PBE0 predicts that Cs2NaLuF6 (Fm-3m) has a calculated energy band gap of 9.62 eV.
hybrid DFT (HSE06) gives Bi2Hf2S7 (P-3m1) a calculated energy band gap of 1.35 eV.
hybrid DFT (HSE06) predicts that SnPbCs2I6 (Fm-3m) has a calculated energy band gap of 1.33 eV. Measurements on CsPb0.5Sn0.5I3 (alloy, Pnma) find a band gap of 1.34 eV (film, optical absorption).
DFT (r2SCAN) gives Cr5RbSe8 (C2/m) a calculated energy band gap of 0.49 eV.
hybrid DFT (HSE06) predicts that BaSrSbI (R3m) has a calculated energy band gap of 1.70 eV.
hybrid DFT (HSE06) predicts that NaBeAs (P63/mmc) has a calculated energy band gap of 1.98 eV.
hybrid DFT (HSE06) gives Nd2O2Se (P-3m1) (remark: 4f levels left out) a calculated energy band gap of 3.12 eV.
DFT (r2SCAN) gives ScK3O2I2 (P-1) a calculated energy band gap of 1.83 eV.
DFT (r2SCAN) gives CuMn2Cr2O8 (Imm2) a calculated energy band gap of 0.07 eV.
hybrid DFT (HSE06) gives MgS2O7 (C2) a calculated energy band gap of 7.73 eV.
DFT (r2SCAN) gives Zn2Y (P6/mmm) a calculated energy band gap of 0.00 eV.
r2SCAN+rVV10 gives Tl2SeBr6 (I4/m) a calculated energy band gap of 1.83 eV.
DFT (PBE) gives Fe3Ti3SiAs2 (P-62m) a calculated energy band gap of 0.00 eV.
hybrid DFT (HSE06) gives Sr2NBr (R-3m) a calculated energy band gap of 2.91 eV.
DFT (r2SCAN) gives Mn6SiBC2 (Pmma) a calculated energy band gap of 0.00 eV.
HSEsol predicts that TiK2Se3 (Cmcm) has a calculated energy band gap of 1.58 eV.
hybrid DFT (HSE06) predicts that Rh2CdO4 (Fd-3m) has a calculated energy band gap of 2.75 eV.
hybrid DFT (HSE06) gives 4H-Ge a calculated energy band gap of 0.57 eV.
hybrid DFT (HSE06) gives ThCuBaPS2 (Cmcm) a calculated energy band gap of 1.28 eV.
hybrid DFT (HSE06) gives PaCs2F7 (P63mc) a calculated energy band gap of 6.66 eV.
hybrid DFT (HSE06) predicts that ZrBeN2 (P3m1) has a calculated energy band gap of 2.96 eV.
DD-r2SCANH with spin-orbit coupling gives BiYRb2S4 (R-3m) a calculated energy band gap of 2.12 eV.
DFT (r2SCAN) predicts that Ta3Si (I-4) has a calculated energy band gap of 0.00 eV. Experiment gives Ta3Si (A15, Pm-3n) a band gap of 0 eV (a metal, no gap).
DD-RSH-CAM with spin-orbit coupling gives BaLiCl3 (R-3c) a calculated energy band gap of 7.86 eV.